Task: estimate the r²SCAN+rVV10 result for AlLiF4 (No. 65).
Answer: volume per atom 9.5 A^3/atom

Q: What does r²SCAN+rVV10 give for Li4ZnAs2 (Pmn21)?
A: The volume per atom is 15.4 A^3/atom.

Q: What does r2SCAN meta-GGA give for LiSbN2 (No. 166)?
A: The volume per atom is 11.1 A^3/atom.

Q: What does r2SCAN meta-GGA give for IrAs (No. 19) (without spin polarization)?
A: The volume per atom is 16.1 A^3/atom.

Task: estimate the r²SCAN+rVV10 result for CdPbO3 (No. 221).
Answer: volume per atom 14.4 A^3/atom

Task: estimate the r2SCAN meta-GGA result for V2ZrO6Cl2 (No. 164).
Answer: volume per atom 18.1 A^3/atom

Task: estimate the DFT (PBEsol) result for Sn3Zr6HfB8 (No. 187).
Answer: volume per atom 13.9 A^3/atom

When IrTe2 (C2) is measured, the volume is 23.77 Å³/atom (100 K, diffraction).
Task: estimate the r²SCAN+D4 result for IrTe2 (P-3m1).
Answer: volume per atom 24.4 A^3/atom

When PtMo3 (Pm-3n) is measured, the volume is 15.50 Å³/atom (diffraction).
Q: What does r2SCAN meta-GGA give for A15 PtMo3?
A: The volume per atom is 15.5 A^3/atom.

Q: What does r2SCAN meta-GGA give for Au5Li (No. 189)?
A: The volume per atom is 16.9 A^3/atom.

Task: estimate the r2SCAN meta-GGA result for KCN2H (No. 8).
Answer: volume per atom 16.5 A^3/atom

Task: estimate the r2SCAN meta-GGA result for AlBe2Li4Ge (No. 187).
Answer: volume per atom 15.2 A^3/atom

Task: estimate the r2SCAN meta-GGA result for SnInRh3Te2 (No. 166).
Answer: volume per atom 20.6 A^3/atom

Q: What does r2SCAN meta-GGA give for LiBe2BS4 (Pc)?
A: The volume per atom is 14.6 A^3/atom.

Q: What does r2SCAN meta-GGA give for Ni2CaB2N (No. 139)?
A: The volume per atom is 10.4 A^3/atom.

Task: estimate the r2SCAN meta-GGA result for Cu2TaCs5P4 (No. 14).
Answer: volume per atom 34.0 A^3/atom